With DFT-PBEsol, we obtain for vanadium titanium oxide (VTiO4) (space group Cmmm, orthorhombic) a net spin moment of 0.2 μB/atom.
Calculations on Li4S3O (space group P3m1, trigonal) with DFT-PBE yield a density of 1.993 g/cm³, a nearest-neighbor distance averaged over all atoms of 2.209 Å, an a-axis lattice constant of 3.853 Å, a c of 9.070 Å, a ⟨dNN⟩ for O of 1.751 Å and a ⟨dNN⟩ for S of 2.026 Å.
With DFT-PBEsol, we obtain for B-site C (C_B) (site 1 of 2) in β-molybdenum diboride (space group R-3m, rhombohedral) (sublattice concentration 1/16) a density of states N(E) averaged over approximately EF ± 0.4 eV of 0.287 states/eV per atom.
With DFT-PBE, we obtain for a neutral Ga vacancy defect (Vac_Ga) in ordered Ga0.5Al0.5P (space group P-4m2, tetragonal) (32-atom cell, μi = μi(pure element)) an E_form of 4.6 eV.
With PBEsol+D3(BJ), we obtain for Sn-site In (In_Sn) in 1T-tin diselenide (sublattice concentration 1/9) a computed highest occupied to lowest unoccupied eigenvalue gap of 0.000 eV.
With DFT-HSE06, we obtain for a (11-20)-oriented surface of In2NP (space group P3m1, trigonal) (d_slab = 3.9 Å) an electron affinity of 3.5 eV.
Calculations on a two-dimensional crystal of tantalum tungsten selenide (TaWSe4) (space group C2/m, monoclinic) (2 ML) with r2SCAN+D3(BJ)-ATM yield an electron work function of 5.5 eV.
Calculations on a (0001)-oriented surface of Ta-Nb-Co compound Ta2NbCo9 (space group P-3m1, trigonal) (d_slab = 18.9 Å) with PET-OMat-S (machine-learned potential) yield an E_surf of 2.4 J m-2.
With DFT-PBE, we obtain for neutral antisite S on the Se sublattice (S_Se) in ordered PbS0.25Se0.25Te0.5 (space group P-1, triclinic) (32-atom cell, μi = μi(pure element)) an E_form of 0.1 eV.
With DFT-r2SCAN, we obtain for B substituting for Si (site 2 of 5) in Si5GeN8 (space group Cc) (1 in 10) a computed widest DOS gap near the Fermi level EF of 4.614 eV and a computed highest occupied to lowest unoccupied eigenvalue gap of 0.028 eV.
Calculations on a (110)-oriented surface of Ti-Hg-Sn compound Ti2HgSn (space group Pmmm, orthorhombic) (d_slab = 7.3 Å) with DFT-PBEsol yield an E_surf of 1.3 J m-2.
With PET-OMat-S (machine-learned potential), we obtain for a neutral Hf vacancy in HfMoN2 (space group P3m1) (36-atom cell, from the pure elements) an E_form of 0.0 eV.
Calculations on Te-site I (I_Te) in ordered HfSSe0.5Te0.5 (space group P3m1, trigonal) (sublattice concentration 1/4) with DFT-r2SCAN yield a density of states N(E) averaged over approximately EF ± 0.4 eV of 0.292 states/eV per atom.
Calculations on a (110)-oriented surface of niobium arsenide (space group I41md, tetragonal) (d_slab = 6.1 Å) with DFT-PBEsol yield an E_surf of 2.1 J m-2.
With DFT-PBE, we obtain for a (110)-oriented surface of Li-Mg-Ag compound LiMg2Ag (space group Fm-3m, cubic) (d_slab = 7.1 Å) an electron work function of 3.8 eV.
Calculations on ordered In0.25Ga0.25Al0.5N (space group P1, triclinic) with SevenNet-l3i5+D3(BJ) (machine-learned potential) yield a mean atomic volume of 12 A^3/atom.
With DFT (LDA), we obtain for a (10-10)-oriented surface of molybdenum chromium nitride (Mo3CrN4) (space group P-3m1, trigonal) (d_slab = 12.3 Å) (remark: doubtful) an electron work function of 5.3 eV.
With DFT-PBEsol, we obtain for a neutral Hf vacancy (site 2 of 4) in Hf4ZrCN4 (space group Cm) (30-atom cell) a mean outward displacement of first-shell atoms from the defect site of 0.097 Å and a maximum atomic displacement in the host lattice of 0.118 Å.
With DFT-r2SCAN, we obtain for a (100)-oriented surface of yttrium ruthenium silicide (YRu2Si2) (space group I4/mmm, tetragonal) (d_slab = 6.2 Å) an electron work function of 4.4 eV.
With DFT-PBEsol, we obtain for a neutral Zn-on-Ge antisite in Zn2SnGeO6 (space group R3) (40-atom cell) a total magnetic moment per cell of 1.986 μB and a largest atomic spin magnetic moment of 0.145 μB.
As measured, bulk ZrO2 (monoclinic, P21/c) has a smallest direct gap of 5.3 eV (electron energy loss spectroscopy). Calculations on a (100)-oriented surface of zirconia (space group Pca21, orthorhombic) (d_slab = 8.0 Å) with DFT-HSE06 (remark: doubtful: the cells may differ in a second way, such as a distortion that only some of them made, so their differences needn't come from the stated change) yield a computed minimum direct energy gap of 5.215 eV.
As measured, TaC (Fm-3m) has a work function of 3.8 eV. With DFT-PBEsol, we obtain for a (11-20)-oriented surface of WC-type tantalum carbide (space group P-6m2, hexagonal) (d_slab = 6.0 Å) an electron work function of 4.0 eV.
With DFT-r2SCAN, we obtain for a (001)-oriented surface of CaC2-type lanthanum dicarbide (d_slab = 16.3 Å) an electron work function of 3.9 eV.
With DFT-PBE, we obtain for a slab model of the (0001) surface of vanadium disilicide (~8 Å thick, outermost V replaced by Ta) (remark: doubtful) a density of states N(E) averaged over approximately EF ± 0.2 eV of 0.758 states/eV per atom.
With DFT-PBEsol, we obtain for Ge4SnSiN8 (space group Pm) a mean atomic volume of 13 A^3/atom.
Calculations on a two-dimensional crystal of β-tellurium dioxide (2 ML) with PBE+D3(BJ) yield an electron affinity of 3.5 eV.
Calculations on the Ti-Ir-Al compound Ti6Ir7Al16 (space group Fm-3m, cubic) with DFT-PBE yield an E_form of -0.8 eV atom⁻¹.
With PET-MAD-S 1.6+D3(BJ) (machine-learned potential), we obtain for ordered YGaAl0.5In0.5N3 (space group P1, triclinic) an E_form of -1.1 eV atom⁻¹.
Calculations on a (11-20) film of MgAl2 (about 7 Å thick ({110} on the underlying cubic axes), with Sn for the outermost Al) with PW91 (remark: doubtful) yield a density of states N(E) averaged over approximately EF ± 0.2 eV of 0.531 states/eV per atom.
In the lab, the (111) surface of Cu2O (Pn-3m) shows an ionisation energy of 5.62 eV (cuprite, simple cubic, (111) face, 300 K, photoemission with 6 eV laser light). Calculations on the (111) surface of Cu2O (space group Pn-3m) (4.9 Å film) with PBE+U yield an ionization potential (IP) of 5.4 eV.
With DFT (LDA), we obtain for ordered Sn0.5Ge0.5Se2 (space group P2/m, monoclinic) an E_form of -0.2 eV atom⁻¹.
When PtSi (Pnma) is measured, the work function is 4.97 eV. Calculations on a (010)-oriented surface of orthorhombic platinum silicide (space group Pnma, orthorhombic) (d_slab = 3.6 Å) with PW91 yield an electron work function of 5.0 eV.